Simulation summary

La₄Au₂Ag₃ (P-3m1, trigonal) by r2SCAN → lattice constant a 5.156 Å, lattice constant c 10.10 Å, density 9.095 g/cm³, mean distance to the nearest neighbour 3.068 Å, shortest distance between two atoms 2.983 Å
BaSi₂ (barium disilicide) (P6/mmm, hexagonal) by r2SCAN → lattice constant a 4.117 Å, lattice constant c 5.127 Å [lab value: a = 4.39, c = 4.83 Å (diffraction)]
Ti2Ta2AlC3 (P3m1), N substituting for C (site 2 of 6), 16.7% N by r2SCAN → lattice constant a 3.089 Å, lattice constant c 23.80 Å, mean distance from the doped site to its 6 nearest neighbours 2.143 Å, change in volume per atom -0.678 %
WRh3 (P63/mmc), Na substituting for W, 1 in 6 by r2SCAN → lattice constant a 5.457 Å, lattice constant c 4.371 Å, mean distance from the doped site to its 12 nearest neighbours 2.755 Å, change in volume per atom 0.358 %
Ag₄TeO₄S (P2₁3, cubic), Sn_S defect, on 1 of 4 sublattice sites by r2SCAN → lattice constant a 8.801 Å, mean distance from the doped site to its 4 nearest neighbours 1.955 Å, change in volume per atom 2.065 %
Co₃O₄ (cobalt(II,III) oxide) (Fd-3m, cubic) by PBEsol → lattice constant a 7.975 Å [lab value: a = 8.09 Å (H1_1 (spinel type), diffraction)]
D019 MoCo₃ (P6₃/mmc, hexagonal), As_Mo defect, on 1 of 6 sublattice sites by r2SCAN → lattice constant a 5.050 Å, lattice constant c 4.080 Å, mean distance from the doped site to its 12 nearest neighbours 2.522 Å, change in volume per atom -0.708 %
Y₄RuIr₂ (R-3m, rhombohedral) by r2SCAN → lattice constant a 4.804 Å, lattice constant c 23.46 Å